formula; symmetry; functional; ΔEf [eV/atom]; experimental value
Sr2Bi; I4/mmm, tetragonal; rev-vdW-DF2; -0.82; -
NH4Fe(SO4)2; R3, rhombohedral; r²SCAN+U+rVV10; -1.30; -
Sc2O3; R-3c, rhombohedral; DFT-r2SCAN; -3.82; Sc2O3 (C-type, Ia-3): formation enthalpy = -1906 kJ/mol, or -3.951 eV/atom
double perovskite Sr2ZnTeO6; I4/m, tetragonal; r²SCAN+U; -2.32; -
Li3TlCl6; R3, rhombohedral; DFT-r2SCAN; -1.58; -
orthorhombic YFeO3; Pnma, orthorhombic; r²SCAN+U; -2.87; -
ScCu2; I4/mmm; DFT-r2SCAN; -0.24; -
La3SbI3; I4132, cubic; r²SCAN+rVV10; -1.54; -
chalcopyrite BeSiP2; -; DFT-r2SCAN; -0.45; -
La2ZnSb4; P-4m2, tetragonal; r²SCAN+rVV10; -0.95; -
CsCl-type MgRh; Pm-3m, cubic; DFT-r2SCAN; -0.47; -
Ca2As; I4/mmm, tetragonal; DFT-r2SCAN; -1.12; -
Li2Ca4Si4O13; P-1, triclinic; DFT-r2SCAN; -3.05; -
Heusler Co2FeGa; -; DFT-r2SCAN; -0.25; formation enthalpy = -103.2 kJ/mol (powder, 298 K, high-temperature direct synthesis calorimetry)
ordered NiSn0.5Ge0.5; Pbcm, orthorhombic; DFT-r2SCAN; -0.22; -
Co2InGe; Fm-3m, cubic; DFT-r2SCAN; 0.20; -